Computed values

- orthorhombic La₂SnS₅ (lanthanum tin sulfide) (Pbam): PBEsol volume 21.8 Å³/atom
- monoclinic Ag₂Al₂SeS₃ (C2): HSE06 volume 22.2 Å³/atom
- alpha-V2O5 (Pmmn): r2SCAN+U volume 12.8 Å³/atom [experiment: volume 12.65 Å³/atom (diffraction)]
- cubic Ta-Be compound TaBe₂ (Fd3̄m), no spin: r2SCAN volume 11.5 Å³/atom
- Hf3Cu2 (P42/mnm), no spin: r2SCAN+rVV10 volume 17.6 Å³/atom
- hexagonal Sr-Mg-In compound SrMg₃In₂ (P6/mmm): r2SCAN+rVV10 volume 26.9 Å³/atom
- K2(NO2)(NO3) (P1): r2SCAN volume 16.6 Å³/atom
- rhombohedral K₃Cu₃P₂ (potassium copper phosphide) (R3̄m): r2SCAN+rVV10 volume 22.6 Å³/atom [experiment: volume 23.53 Å³/atom (diffraction)]